Computed values

crystal & symmetry & case & functional & remark & result & measured \\
\hline
FrPbCO3F & P-6m2 & - & PET-MAD-S 1.6 (machine-learned potential) & without LO-TO splitting & highest optical phonon frequency at Γ 1399 cm-1 & - \\
titanium telluride Ti2Te & I4/mmm & (110) facet, film thickness 12.3 Å & r2SCAN+SOC & - & E_vac − E_F 3.57 eV & - \\
magnesium mercury sulfide Mg3HgS4 & P-43m & - & DFT-HSE06 & - & computed largest spacing between adjacent energy levels near the Fermi level 2.994 eV; computed E_gap (HOMO-LUMO) 2.994 eV & - \\
L12 VCo3 & - & palladium incorporated on the vanadium sublattice (Pd_V), on 1 of 8 sublattice sites & DFT-r2SCAN & - & DOS within ~0.4 eV of E_F 1.058 states/eV per atom & - \\
indium gallium aluminum arsenide InGa3Al8As12 & Cm & - & DFT-HSE06 & doubtful: it includes the strain energy of another functional's geometry & excess enthalpy over a mechanical mixture of Imm2 InAl2As3 and Imm2 GaAl2As3 2.218 meV per atom & - \\
TaNb14Ir intermetallic & Cmmm & - & DFT-PBEsol & - & DOS within ~0.4 eV of E_F 1.143 states/eV per atom & - \\
ReOF2 & C2/m & - & DFT-HSE06 & doubtful: the k-mesh, or the interpolation on it, may be too coarse & DOS within ~0.2 eV of E_F 0.126 states/eV per atom & - \\
Ni5Cu3In4 intermetallic & P2/m & germanium incorporated on the indium sublattice (GeIn) (next to 3 Cu and 7 Ni), on 1 of 8 sublattice sites & DFT-HSE06 & - & DOS within ~0.4 eV of E_F 0.343 states/eV per atom & - \\
niobium nitride NbN & P-62m & neutral nitrogen-site vacancy (VN), supercell of 36 atoms & DFT-PBEsol & - & DOS within ~0.4 eV of E_F 0.246 states/eV per atom & - \\
Rb2Au2SeTe & Amm2 & - & PET-MAD-S 1.6 (machine-learned potential) & - & formation energy from the elements -0.82 eV/atom & - \\
La6TaO12 & R-3 & - & DFT-HSE06 & - & DOS within ~0.4 eV of E_F 0.722 states/eV per atom & - \\
NbWIr6 & P-6m2 & neutral Ir vacancy (site 2 of 2), 24-atom cell & DFT-HSE06 & - & DOS within ~0.4 eV of E_F 0.330 states/eV per atom & - \\
AgCu9 intermetallic & P4/mmm & (101) facet, film thickness 7.7 Å & EAM (force field) & - & specific surface energy 1.36 J/m^2 & - \\
CoPtF6 & R-3 & - & DFT-r2SCAN & - & length of lattice vector a 4.987 Å; c lattice constant 13.66 Å & a = 5, c = 13.81 Å \\
Sn7SiGe8 & P1 & neutral silicon on the tin site (SiSn) (site 1 of 7), relative to the pure elements, supercell of 32 atoms & DFT-PBEsol & - & E_f 0.33 eV & - \\
RbBi2Br7 & P-1 & (100) surface, 14.7 Å film & DFT-HSE06 & - & computed bandgap 3.23 eV & - \\